Simulation summary

When Ba3Ta2S7 (space group I4/mmm) is calculated with r2SCAN+rVV10, the average volume per atom is 24.4 Å^3/atom.
When Li3SbO4 (space group P2/c) is calculated with DFT (r2SCAN), the average volume per atom is 9.4 Å^3/atom. Experimentally, it has a volume of 9.49 Å³/atom (293 K, diffraction).